Calculated properties

Compound  Symmetry  System  Theory  Remark  Result  measured
Mg3Zn2O5  I4/mmm  (110)-oriented surface, 8.5 Å film  DFT (PBEsol)  -  E_vac − E_VBM 4.95 eV  -
InAlN2  Cm  (010) surface, 8.3 Å film  DFT (r2SCAN)  -  E_vac − E_VBM 5.44 eV  -
B2NP  R3m  (11-20)-oriented surface, 8.6 Å film  HSE06@PBE  -  electron affinity (EA) 4.08 eV  -
alpha-cristobalite-like CO2  -  (001)-oriented surface, 5.6 Å film  hybrid DFT (HSE06)  -  calculated direct band gap 7.607 eV  -
GeSe2  P-3m1  -  PBE+D3(BJ)  -  lattice constant a 3.600 angstrom; lattice parameter c 5.924 angstrom; density 5.757 g/cm³; average nearest-neighbor distance 2.573 angstrom; average spacing between neighboring layers 5.924 angstrom  GeSe2 (layered, α-GeS2 type, P21/c): density 4.39 g/cm³
MnS  Cmc21  -  DFT (PBE)  -  lattice constant a 3.902 angstrom; cell length b 6.628 angstrom; lattice parameter c 6.400 angstrom  -
Au  -  Au_i^0 defect, 27-atom cell, from the pure elements  DFT (PBE)  doubtful: the cell, or its vacuum, may be too small for this result  ΔEf 4.93 eV  -
K2MgH2F2  I4/mmm  (001)-oriented surface, 19.9 Å film  PBE+D3(BJ)  -  surface energy σ 0.28 J/m2  -
VCoCuAl  P4mm  (110)-oriented surface, 3.9 Å film  DFT (PBE)  -  workfunction 4.54 eV  -
MoCrSi2  P21  (001)-oriented surface, 14.1 Å film  PET-OMat-S (machine-learned potential)  -  surface energy σ 2.14 J/m2  -
TaNb2C3  Immm  (010)-oriented surface, 8.9 Å film  DFT (PBEsol)  doubtful  density of states within about 0.2 eV of the Fermi energy 0.313 states/eV per atom  -
BeCdHgSe3  P3m1  -  r2SCAN+D3(BJ)  -  calculated largest eigenvalue gap in the neighborhood of the Fermi level 0.667 eV; calculated E_LUMO − E_HOMO 0.667 eV  -
Nb2WCrN2  P4mm  Nb_W^0 defect, 24-atom cell  PW91  -  density of states within about 0.4 eV of the Fermi energy 0.361 states/eV per atom  -
Li7Sn2  Cmmm  Vac_Sn^0 defect (next to 14 Li), 36-atom cell, Li-rich  DFT (PBEsol)  -  ΔEf 0.81 eV  -
rhombohedral CrBr3  -  -  LAK  -  largest atomic spin magnetic moment 3.031 μ_B  ordered moment 2.83 μB (rhombohedral BiI3 type, for Cr, polarized neutron diffraction)
C54 TiGe2  Fddd  -  PET-OMat-S (machine-learned potential)  -  atomic volume 16.2 A^3/atom  volume 15.97 Å³/atom (diffraction)
BaSrCuWO6  I-4  -  DFT (PBE)  -  magnetic moment per atom 0.09 Bohr magnetons per atom  -
CdSnSeTe  R3m  (11-20)-oriented surface, 6.4 Å film  DFT (LDA)  doubtful: it includes the strain energy of another functional's geometry  surface energy σ 0.37 J/m2  -
Fe4Te3S5  R3  -  DFT (PBE)  -  density 6.658 g/cm³; average nearest-neighbor distance 2.355 angstrom; lattice constant a 8.081 angstrom; lattice parameter c 10.14 angstrom; mean Te–neighbor distance (4 nearest neighbors) 2.492 angstrom; mean S–neighbor distance (4 nearest neighbors) 2.373 angstrom  -
HfSn2S4Se2  Cm  2D sheet, 1 layer  PBE+D3(BJ)  -  average nearest-neighbor distance 2.591 angstrom; vertical height h between the lowest and highest atoms 3.210 angstrom; lattice constant a 3.694 angstrom; cell length b 19.32 angstrom  -
Hf3ZrCN3  R3m  (11-20)-oriented surface, 4.9 Å film  DFT (r2SCAN)  -  workfunction 3.39 eV  -
B8As4Bi3Sb  I-4m2  -  DFT (PBE)  -  electron band mass 0.29 m_0  -
rocksalt HfC  -  (001)-oriented surface, 11.6 Å film  DFT (LDA)  doubtful: it includes the strain energy of another functional's geometry  surface energy σ 2.15 J/m2  HfC (phase not stated): mean surface energy 1.825 J/m² (1773 K, multiphase equilibrium)
Ta2Si  I4/mcm  (101)-oriented surface, 9.7 Å film  DFT (PBEsol)  -  density of states within about 0.2 eV of the Fermi energy 0.828 states/eV per atom  -
CoAl  -  (110) thin film, about 8 Å thick  DFT (PBE)  -  density of states within about 0.2 eV of the Fermi energy 0.747 states/eV per atom  -
Ta2O5  -  (010) film, about 13 Å thick  HSE03  -  calculated E_gap 2.00 eV  -
BiSeI  Pnma  (010) surface, 4.2 Å film  DFT (PBEsol)  -  E_vac − E_VBM 6.02 eV  BiSeI (Pnma): ionisation energy 6.3 eV (approximate; BiOI contamination observed on sample surface)
CaCrO4  I41/amd  -  B3LYP  -  calculated E_gap 3.94 eV  -
Sc3Al  Pm-3m  (111)-oriented surface, 5.1 Å film  DFT (LDA)  -  density of states within about 0.2 eV of the Fermi energy 1.752 states/eV per atom  -
Sn2STe  R-3m  -  DFT (PBEsol)  -  calculated E_gap 0.00 eV  -
MnFeNi  I4mm  (110)-oriented surface, 3.5 Å film  DFT (PBE)  not the ground state  average nearest-neighbor distance 2.423 angstrom; slab thickness between the outermost nuclei 2.078 angstrom; minimum distance between any two atoms 2.388 angstrom  -
CsSbO3  Pm-3m  -  DFT (PBEsol)  -  calculated E_gap 0.00 eV  -